* gallium sesquiselenide (I4₁md, no. 109): r2SCAN average volume per atom 28.2 Å³/atom; vs observed: Ga2Se3 (Cc): volume 24.56 Å³/atom (diffraction)